DFT results

## ordered CuBr$_{0.5}$I$_{0.5}$ [P4$_2$cm]
HSE06+D3(BJ) results
remark: without LO-TO splitting
highest-frequency Γ mode without LO–TO splitting: 310 1/cm

## rocksalt CaO [Fm$\bar{3}$m]
r²SCAN+D4 results
remark: without LO-TO splitting
highest-frequency Γ mode without LO–TO splitting: 287 1/cm
expt.: highest zone-centre phonon = 311 cm⁻¹

## copper sulfide (CuS) [P6$_3$mc]
PET-OMat-S (machine-learned potential) results
remark: without LO-TO splitting
highest-frequency Γ mode without LO–TO splitting: 315 1/cm
expt.: CuS (P63/mmc): highest zone-centre phonon = 475 cm⁻¹ (film, Raman spectroscopy)

## Al1 B1 In1 P3 [P3m1]
PBEsol results
remark: without LO-TO splitting
highest-frequency Γ mode without LO–TO splitting: 700 1/cm

## Sr2Mg2SiGe [P4mm]
HSE06 results
remark: without LO-TO splitting
highest-frequency Γ mode without LO–TO splitting: 299 1/cm

## Ag2Zn2TeO6 [C2/m], at 16 GPa
r2SCAN results
remark: without LO-TO splitting
highest-frequency Γ mode without LO–TO splitting: 678 1/cm

## AuCuF6 [R-3], +4.5% shear strain between [0001] and [11-20]
PBEsol results
remark: without LO-TO splitting
highest-frequency Γ mode without LO–TO splitting: 559 1/cm

## S2 Sn1 Te2 W1 [C2]
PBEsol results
remark: without LO-TO splitting
highest-frequency Γ mode without LO–TO splitting: 467 1/cm

## yttrium aluminum oxide (YAl$_3$O$_6$) [R3]
r²SCAN+D3(BJ) results
remark: without LO-TO splitting
highest-frequency Γ mode without LO–TO splitting: 775 1/cm

## intermetallic MnAlSn [Pnma], (001) plane strained biaxially by -1.6%
HSE06 results
remark: without LO-TO splitting
highest-frequency Γ mode without LO–TO splitting: 387 1/cm

## intermetallic V$_6$CuNi [Pm$\bar{3}$]
HSE06 results
remark: without LO-TO splitting
highest-frequency Γ mode without LO–TO splitting: 304 1/cm

## intermetallic TiTaMg$_2$ [P4/mmm]
PBEsol results
remark: without LO-TO splitting
highest-frequency Γ mode without LO–TO splitting: 270 1/cm

## silver copper indium selenide (AgCuIn$_2$Se$_4$) [I$\bar{4}$], +4.5% shear, axes [001] and [100]
PBEsol results
remark: without LO-TO splitting
highest-frequency Γ mode without LO–TO splitting: 210 1/cm

## Hf1 S2 Se4 Sn2 [P3m1]
rVV10 results
remark: without LO-TO splitting
highest-frequency Γ mode without LO–TO splitting: 309 1/cm

## ScInS3 [P21/m]
HSE06+D3 results
remark: without LO-TO splitting
highest-frequency Γ mode without LO–TO splitting: 386 1/cm

## F8 Si1 Sr2 [C2/m], +3% [001] uniaxial strain
PBEsol results
remark: without LO-TO splitting
highest-frequency Γ mode without LO–TO splitting: 786 1/cm

## ordered MgTe$_{0.25}$Se$_{0.75}$ [Pm$\bar{3}$m], (111) plane strained biaxially by +2%
PBEsol+D3(BJ)-ATM results
remark: without LO-TO splitting
highest-frequency Γ mode without LO–TO splitting: 280 1/cm

## strontium aluminum carbide (SrAl$_2$C$_2$) [P$\bar{3}$m1]
r2SCAN results
remark: without LO-TO splitting
highest-frequency Γ mode without LO–TO splitting: 581 1/cm

## As1 Ca1 Cl1 Mg1 [R$\bar{3}$m]
PBEsol+D3(BJ) results
remark: doubtful: it relaxed to a cell whose proportions differ from the given one's by over 8%; without LO-TO splitting
highest-frequency Γ mode without LO–TO splitting: 299 1/cm

## iridium gallium germanide (IrGaGe) [F$\bar{4}$3m], in the CoGaGe lattice
SevenNet-l3i5 (machine-learned potential) results
remark: without LO-TO splitting
highest-frequency Γ mode without LO–TO splitting: 237 1/cm

## Al1 Ga1 Se1 Te3 Zn1 [P1], in the ZnInAlSeTe$_3$ lattice
PBEsol results
remark: without LO-TO splitting
highest-frequency Γ mode without LO–TO splitting: 323 1/cm

## Li3 S3 Sc2 Te3 Y1 [P31m], (10$\bar{1}$0) plane strained biaxially by -1.6%
PBEsol results
remark: without LO-TO splitting
highest-frequency Γ mode without LO–TO splitting: 414 1/cm

## ZrGeO4 [Cmmm], +0.75% biaxial strain in the (001) plane
PBEsol results
remark: without LO-TO splitting
highest-frequency Γ mode without LO–TO splitting: 767 1/cm
expt.: unstrained ZrGeO4 (I41/a): highest zone-centre phonon = 802 cm⁻¹ (powder, Raman spectroscopy)

## CsSbO2 [C2/c]
PBEsol results
remark: without LO-TO splitting
highest-frequency Γ mode without LO–TO splitting: 610 1/cm

## Al1 As2 In3 Sb2 [Cmm2], +0.5% [010] uniaxial strain
r2SCAN results
remark: without LO-TO splitting
highest-frequency Γ mode without LO–TO splitting: 308 1/cm

## magnesium germanide (MgGe$_2$) [R$\bar{3}$m]
r2SCAN results
remark: without LO-TO splitting
highest-frequency Γ mode without LO–TO splitting: 252 1/cm

## In2GaAsSb2 [P3m1], +1.5% biaxial strain in the (0001) plane
PBEsol results
remark: without LO-TO splitting
highest-frequency Γ mode without LO–TO splitting: 208 1/cm

## C3 Lu2 N6 [R$\bar{3}$c]
PBEsol results
remark: without LO-TO splitting
highest-frequency Γ mode without LO–TO splitting: 2245 1/cm
expt.: highest zone-centre phonon = 2080 cm⁻¹ (infrared)

## intermetallic PtNi [R$\bar{3}$m], (11$\bar{2}$0) plane strained biaxially by -0.5%
SevenNet-l3i5 (machine-learned potential) results
remark: without LO-TO splitting
highest-frequency Γ mode without LO–TO splitting: 273 1/cm

## magnesium lanthanum hafnium oxide (MgLa$_2$HfO$_6$) [R$\bar{3}$], in the MgLa$_2$GeO$_6$ lattice
r2SCAN results
remark: without LO-TO splitting
highest-frequency Γ mode without LO–TO splitting: 828 1/cm

## ordered In$_{0.75}$Al$_{0.25}$P [Pm]
PET-MAD-S 1.6 (machine-learned potential) results
remark: without LO-TO splitting
highest-frequency Γ mode without LO–TO splitting: 405 1/cm

## Ga3 In1 P1 Sb3 [P3m1], +2% [0001] uniaxial strain
r2SCAN results
remark: without LO-TO splitting
highest-frequency Γ mode without LO–TO splitting: 329 1/cm